DFT results

compound & space group & case & experiment & method & result \\
\hline
ordered Cs0.5Li0.5AuS & Cmme, #67 & - & - & r2SCAN+rVV10 & E_form -0.83 eV/atom \\
Th3Pd5-type Er3Si5 & - & - & - & r2SCAN meta-GGA & volume per atom 19.0 Å³ per atom \\
mercuric bromoiodide (HgIBr) & Cmc2_1, #36 & - & - & r2SCAN+D4 & crystal lattice energy 78.0 kJ mol⁻¹ \\
CaS3Ta & Cmcm, #63 & - & - & r2SCAN meta-GGA & E_form -1.45 eV/atom \\
rock-salt CaTe & Fm-3m & - & optical gap 4.1 eV & HSE06 hybrid DFT & calculated bandgap 2.33 eV \\
CoCr5O9 & P-1, #2 & - & - & r2SCAN+U & calculated bandgap 2.33 eV \\
FeOs2Sn & Fm-3m, #225 & - & - & r2SCAN meta-GGA & volume per atom 15.0 Å³ per atom \\
LaLiTe2 & R-3m, #166 & - & - & HSE06 hybrid DFT & calculated bandgap 1.59 eV \\
F6Li2RbY & P2/c, #13 & - & - & r2SCAN meta-GGA & calculated bandgap 7.49 eV \\
BRuW & Pnma, #62 & NSP calculation & - & r2SCAN meta-GGA & shear modulus 144 GPa; tensile modulus 376 GPa \\
BrI5PdRb2 & Fmm2, #42 & - & - & r2SCAN+rVV10 & volume per atom 37.2 Å³ per atom \\
HfMg2O4 & Imma, #74 & - & - & r2SCAN+rVV10 & E_form -3.31 eV/atom \\